Simulation summary

Crystal; Symmetry; observed; Theory; Result
AuI (gold(I) iodide); P4_2/ncm; -; HSE06 hybrid DFT; calculated least direct gap 2.61 eV
Cu4SI2; P-3m1; -; HSE06 hybrid DFT; calculated least direct gap 1.18 eV
Li2Ba2SiH2; P-3m1; -; HSE06+D3; "calculated least direct gap 0.99 eV; density 3.74 g/cm³"
CsTeF5 (cesium pentafluorotellurate(IV)); P1; -; HSE06 hybrid DFT; calculated least direct gap 6.98 eV
CaHgO2; R-3m; -; HSE06 hybrid DFT; "calculated least direct gap 4.31 eV; density 6.48 g/cm³; energy above competing phases -129 meV/atom"
K2CdI2F2; I4/mmm; -; HSE06 hybrid DFT; calculated least direct gap 3.74 eV
NaSbS2 (sodium antimony disulfide); R-3m; NaSbS2 (alloy, Fm-3m): smallest direct gap 2.0 eV (film, optical absorption); HSE06 hybrid DFT; calculated least direct gap 1.76 eV
Y4O5S; P-3m1; -; HSE06 hybrid DFT; calculated least direct gap 4.56 eV
LiAgBr2; Pmc2_1; -; HSE06 hybrid DFT; calculated least direct gap 3.73 eV
Sr3SnSeS3; R3m; -; HSE06 hybrid DFT; "calculated least direct gap 1.69 eV; calculated band gap with spin-orbit coupling 1.58 eV; density 4.07 g/cm³; energy above competing phases 24 meV/atom"
Cs3PdH; Pm-3m; -; r2SCAN meta-GGA; calculated least direct gap 1.05 eV
K2BeVF6; Fm-3m; -; r2SCAN+U; calculated least direct gap 3.79 eV
SiH2; C2/m; -; HSE06 hybrid DFT; calculated least direct gap 3.82 eV
dolomite-type SrSn(BO3)2; R-3; -; HSE06 hybrid DFT; calculated least direct gap 6.29 eV
thallium fluoride-I; P4/nmm; -; HSE06 hybrid DFT; calculated least direct gap 3.84 eV
K2In2Al3F13; P-1; -; HSE06 hybrid DFT; calculated least direct gap 3.10 eV